LiLaW2O8 (I-4, tetragonal)
functional: DFT (PBE)
remark: doubtful: it includes the strain energy of another functional's geometry
formation energy: -2.5 eV atom⁻¹

Pb4Ge2Se4TeS (Amm2, orthorhombic)
functional: DFT (PBEsol)
directionally averaged hole effective mass (harmonic mean): 0.211 m₀

Sr2Pd5Cd5 (P-6m2, hexagonal)
functional: DFT (PBEsol)
electronic DOS in a window of about ±0.4 eV centered on the Fermi energy: 0.416 states/eV per atom
isotropic shear modulus μ (Hill approximation): 38.45 GPa
Hill Young's modulus E_H: 100.3 GPa
elastic constant C11: 128.1 GPa
elastic constant C12: 55.41 GPa
elastic constant C13: 59.67 GPa

ZrNbN2 (P4/mmm, tetragonal), -4.5% isotropic strain within the (001) plane
functional: DFT (PBEsol)
(001) out-of-plane strain: 1.775 %

Zn2SSe (P3m1), +2% biaxial strain in the (0001) plane
functional: PBE0@PBE
theoretical lowest direct bandgap: 3.001 eV

PdSi (Fm-3m, cubic)
functional: DFT (PBE)
electronic DOS in a window of about ±0.2 eV centered on the Fermi energy: 0.540 states/eV per atom
average Fermi velocity: 9.344 10⁵ m/s
ΔE (vs. P213 phase): 263.9 meV atom⁻¹

SrBaTi2O6 (P4/mmm), +2% biaxial strain in the (001) plane
functional: PET-OMat-S (machine-learned potential)
total energy per atom referenced to zero strain: 9.615 meV atom⁻¹
mean in-plane stress (negative in compression): 5.828 GPa

Li2HfVO4 (P4/mmm)
functional: DFT (LDA)
electronic DOS in a window of about ±0.2 eV centered on the Fermi energy: 0.284 states/eV per atom
spin polarization near the Fermi level: 44.09 %
highest spin moment of any atom: 1.575 μB

3C-SiC (F-43m, cubic)
functional: DFT (PBEsol)
remark: doubtful: it includes the strain energy of another functional's geometry
ΔE (vs. P3m1 phase): 0.23 meV atom⁻¹

tetragonal rutile VO2, -3.6% uniaxial deformation along [001], cell otherwise fixed
functional: DFT (LDA)
magnetization M: 0.0 μB per atom

gamma-Si3N4 (Fd-3m, cubic), +0.8% isotropic strain within the (110) plane
functional: BLYP
theoretical lowest direct bandgap: 3.448 eV
observed: unstrained Si3N4 (Fd-3m): band gap = 5.05 eV

TaSi3C2Ge2 (P3m1, trigonal)
functional: rVV10
V/N: 16 Å³/atom

Sr2HfTiO6 (P4/mmm, tetragonal), +1% uniaxial deformation along [110]
functional: DFT (PBEsol)
total energy per atom referenced to zero strain: 1.168 meV atom⁻¹
uniaxial tensile stress (negative in compression): 3.084 GPa

ordered MoSe0.5Te1.5 (P3m1, trigonal), +1.5% (0001) biaxial strain, out-of-plane dimension fixed
functional: rev-vdW-DF2
remark: doubtful
total energy per atom referenced to zero strain: 5.282 meV atom⁻¹

LiCaCrF6 (P-31c), spins ferromagnetic
functional: DFT (PBEsol)
highest spin moment of any atom: 2.796 μB

B1 TiC
functional: rSCAN
remark: without LO-TO splitting
highest Γ-point phonon frequency: 515 cm^-1